Calculated properties

At the DFT (r2SCAN) level, ZnInAsTe(011̄8) surface in R3m, No. 160 shows a surface energy γ of 0.45 J m-2.

According to hybrid DFT (HSE06), AgMg₂InS₄ in I4̄2m, No. 121 (temperature: 300) has a κL along the highest-κL direction (BTE, HSE06, 300 K) of 4.07 W/m-K, a direction-averaged LTC in the isotopically pure limit at 300 K (phonon BTE at the HSE06 level) of 3.71 W/m-K, a fraction of the scattering of heat-carrying phonons arising from four-phonon (4ph) processes in an HSE06 Boltzmann transport calculation at 300 K of 22.5 %, a phonon mean-free-path at a normalised accumulated thermal conductivity of 0.5 at 300 K (Peierls–Boltzmann equation, HSE06) of 52.1 nm, a lattice thermal conductivity along the a axis at 300 K from the Boltzmann transport equation with HSE06 of 4.07 W/m-K and a lattice contribution to the thermal conductivity along b at 300 K (Boltzmann transport, HSE06 hybrid functional) of 4.07 W/m-K.

At the Monte Carlo on r2SCAN's valleys level, CaAl2Si2-type BaCd2As2 in P-3m1 (bands: r2scan, direction: fastest, kelvin: 300, field: 100, length: 50) (remark: with couplings borrowed from higher states) shows a peak electron drift velocity of 1.34 10⁷ cm/s, a field strength at which the electron drift velocity rises to 90% of its maximum of 16 kV/cm, a threshold field Eth for peak electron velocity of 21 kV/cm, a drop in electron drift velocity from its peak to its value at twice the peak field of 25 %, an electron drift velocity under an applied field of 100 kV/cm of 0.68 10⁷ cm/s and an electron ⟨E⟩ at 100 kV/cm of 0.677 eV.

At the DFT-PBEsol level, Zr₃AlO(211) surface in Pm3̄m, No. 221 shows a surface energy γ of 1.66 J m-2.

According to DFT (r2SCAN), La₂ZrS₅ in Pnma, No. 62 has a volume per atom of 22.2 Å³/atom. As measured, it has a volume of 21.71 Å³/atom (100 K, diffraction).

At the DFT (r2SCAN) level, PtTe₅ in P2/m, No. 10 shows a theoretical VBM–CBM gap of 0.00 eV.

According to r2SCAN, for the best-conducting or the mean polarisation, Mg₅In₂ in Ibam, No. 72 (remark: above a zero of ε1 at 1.05 eV that is too damped to count) has a first plasmon energy Ep (best-conducting or mean polarisation) of 11.49 eV.

At the evGW0 from r2SCAN level, chalcopyrite ZnSiAs₂ in I4̄2d, No. 122 shows a lowest direct quasiparticle bandgap at the evGW₀ level of 1.98 eV. Measurements on it find a smallest direct gap of 2.13 eV (chalcopyrite, 300 K, A transition, pseudodirect material).

According to DD-r2SCANH, RaCaDy₄O₈ in Pmc2₁, No. 26 (remark: 4f levels left out) has a theoretical VBM–CBM gap of 6.15 eV.

At the r2SCANh level, wurtzite-stannite Cu₂CdGeS₄ in Pmn2₁, No. 31 shows a volume per atom of 19.8 Å³/atom. Experiment gives it a volume of 19.85 Å³/atom (diffraction).

At the DFT-PBEsol level, HfTiN(0001) surface in P3m1, No. 156 shows a surface energy γ of 2.28 J m-2.

At the DFT-PBEsol level, TaGe in P2₁3, No. 198 shows a formation energy of -0.37 eV per atom.